Simulation summary

When Mn$_{4}$Cu$_{2}$Au$_{2}$N (space group #139) is calculated with r2SCAN, the heat of formation is -0.32 eV atom⁻¹.

When B2CO (space group P-4m2) is calculated with r2SCAN, the heat of formation is -0.94 eV atom⁻¹.

When Na$_{2}$CoRh$_{4}$B$_{4}$ (space group #69) is calculated with r2SCAN, the heat of formation is -0.25 eV atom⁻¹.

We ran r2SCAN on YCo$_{2}$ScO$_{6}$ (space group #157) and found that its heat of formation is -2.47 eV atom⁻¹.

When FeV(BO3)2 (space group R-3) is calculated with r2SCAN+U, the heat of formation is -2.42 eV atom⁻¹.

We ran r2SCAN on Mg$_{3}$IrO$_{5}$ (space group #31) and found that its heat of formation is -2.25 eV atom⁻¹.

We ran r2SCAN on Sr$_{2}$DyOsO$_{6}$ (space group #12) and found that its heat of formation is -2.77 eV atom⁻¹.

When PdGa$_{2}$O$_{3}$ (space group #4) is calculated with r2SCAN, the heat of formation is -1.68 eV atom⁻¹.

When Lu3FeCo2C3 (space group P42/mmc) is calculated with r2SCAN, the heat of formation is -0.36 eV atom⁻¹.

We ran r2SCAN on PdTiO$_{4}$ (space group #14) (treated as non-magnetic) and found that its heat of formation is -1.88 eV atom⁻¹.

When Cu$_{2}$PtSi (space group #59) is calculated with r2SCAN, the heat of formation is -0.29 eV atom⁻¹.

We ran r2SCAN on Ca$_{2}$LaYMg$_{2}$Ta$_{2}$O$_{12}$ (space group #1) and found that its heat of formation is -3.40 eV atom⁻¹.

When FeScTaO$_{5}$ (space group #2) is calculated with r2SCAN+U, the heat of formation is -3.01 eV atom⁻¹.

We ran r2SCAN on HfMoRu (space group #63) and found that its heat of formation is -0.34 eV atom⁻¹.

We ran r2SCAN+rVV10 on TiH (space group F-43m) and found that its heat of formation is -0.36 eV atom⁻¹.

We ran r2SCAN+rVV10 on Mn$_{6}$C$_{2}$N (space group #141) and found that its heat of formation is -0.17 eV atom⁻¹.

When Ho$_{3}$Mn$_{9}$Co$_{2}$B$_{4}$ (space group #191) is calculated with r2SCAN, the heat of formation is -0.23 eV atom⁻¹.

When TiV$_{2}$O$_{6}$ (space group #2) is calculated with r2SCAN+U, the heat of formation is -2.73 eV atom⁻¹.

We ran r2SCAN on TmCrGe (space group #62) and found that its heat of formation is -0.65 eV atom⁻¹.

We ran r2SCAN+rVV10 on Ru3Bi5 (space group P-1) and found that its heat of formation is 0.07 eV atom⁻¹.

We ran r2SCAN on AlTi$_{2}$N$_{3}$ (space group #164) and found that its heat of formation is -1.73 eV atom⁻¹.

We ran r2SCAN on ordered ScVSn$_{0.5}$Ge$_{0.5}$ (space group #107) and found that its heat of formation is -0.56 eV atom⁻¹.

When ZrMnP$_{2}$S (space group #57) (treated as non-magnetic) is calculated with r2SCAN+rVV10, the heat of formation is -0.74 eV atom⁻¹.

When Co$_{7}$Pt (space group #225) is calculated with r2SCAN, the heat of formation is -0.01 eV atom⁻¹.

When AcS2 (space group Pnma) is calculated with r2SCAN, the heat of formation is -2.18 eV atom⁻¹.

When Cu3(PO4)2 (P-1) is measured, the formation enthalpy is -2231.4 kJ/mol, or -1.779 eV/atom (298 K). When Cu3(PO4)2 (space group P21/c) is calculated with r2SCAN, the heat of formation is -1.66 eV atom⁻¹.

When MgAuInS$_{2}$ (space group #129) is calculated with r2SCAN+rVV10, the heat of formation is -0.84 eV atom⁻¹.

When MgTa$_{2}$N$_{4}$ (space group #9) is calculated with B3LYP, the heat of formation is -1.22 eV atom⁻¹.

When WN$_{2}$ (space group #194) (treated as non-magnetic) is calculated with r2SCAN, the heat of formation is -0.36 eV atom⁻¹.

When RuWO4 (space group P21212) is calculated with r2SCAN+rVV10, the heat of formation is -1.87 eV atom⁻¹.

As measured, HfO2 (P21/c) has a formation enthalpy of -1145 kJ/mol (298 K, Barin thermochemical tables). When HfO$_{2}$ (space group #60) (treated as non-magnetic) is calculated with r2SCAN+rVV10, the heat of formation is -3.83 eV atom⁻¹.

When CuZnNiO$_{3}$ (space group #2) is calculated with r2SCAN+U, the heat of formation is -1.20 eV atom⁻¹.